First-principles data

Fe4HfSc (F-43m) was studied in GGA-PBEsol, where its lattice constant a equals 6.857 Å, its crystal density equals 9.206 g/cc, its mean nearest-neighbour distance equals 2.563 Å, its minimum first-shell distance around Sc equals 2.843 Å and its longest Sc bond length in the first coordination shell equals 2.969 Å.
Within GGA-PBEsol, CrTiNbN3 (P3m1) (+2% biaxial strain in the (11-20) plane) is found to have a lattice constant a of 3.041 Å, a length of lattice vector c of 7.368 Å, a crystal density of 6.723 g/cc, a mean nearest-neighbour distance of 2.091 Å, a minimum first-shell distance around N of 2.052 Å and a longest N bond length in the first coordination shell of 2.221 Å.
Within GGA-PBEsol, Hf2CH (R-3m) is found to have a lattice constant a of 3.280 Å, a length of lattice vector c of 15.48 Å, a crystal density of 12.78 g/cc and a mean nearest-neighbour distance of 2.270 Å.
In the lab, Pt3Rb2S4 (Fmmm) shows a = 6.39, b = 10.84, c = 13.3 Å (diffraction, on the paper's own axes). Pt3Rb2S4 (Fmmm) was studied in GGA-PBEsol, where its lattice constant a equals 6.379 Å, its cell length b equals 10.84 Å, its length of lattice vector c equals 12.85 Å, its crystal density equals 6.609 g/cc and its mean nearest-neighbour distance equals 2.604 Å.